DFT results

Within non-SCC DFTB (tight binding), beta-quartz silica (-0.8% uniaxial strain along [0001]) is found to have a volume per atom of 13.0 Å3/atom. Experimentally, unstrained SiO2 (P6222) has a volume of 13.23 Å³/atom (diffraction).
Within SCAN+rVV10, Al3B5N5As3 in No. 156 is found to have a volume per atom of 11.2 Å3/atom.
C14H4S12 in No. 4 was studied in r2SCAN+D4, where its volume per atom equals 16.0 Å3/atom. When C14H4S12 (P21) is measured, the volume is 16.21 Å³/atom (210 K, diffraction).
Fe7Co5PtNi in No. 99 was studied in MACE-MPA-0 (machine-learned potential), where its volume per atom equals 12.0 Å3/atom.
Cu2ZnSiS3Te in No. 9 was studied in GGA-PBEsol, where its volume per atom equals 19.6 Å3/atom.
Ca2HfNb3Ir4 in No. 21 was studied in r²SCAN, where its volume per atom equals 20.9 Å3/atom.
CoCu3 in No. 65 was studied in LDA, where its volume per atom equals 10.6 Å3/atom.
Within LDA, InCuS2 in No. 166 is found to have a volume per atom of 21.9 Å3/atom. In experiments on InCuS2 (I-42d), the volume is 21.20 Å³/atom (diffraction).
Within r²SCAN, ZnZrPd2 in No. 194 is found to have a volume per atom of 16.9 Å3/atom.
Within PET-MAD-S 1.6 (machine-learned potential), In2Cu3SnSb3 in No. 8 (+3% uniaxial strain along [010]) is found to have a volume per atom of 22.4 Å3/atom.
Al3B5P5As3 in No. 156 was studied in GGA-PBEsol, where its volume per atom equals 15.4 Å3/atom.
Pd7Sn3 in C2/m (+3% biaxial strain in the (001) plane) was studied in HSE03, where its volume per atom equals 16.9 Å3/atom.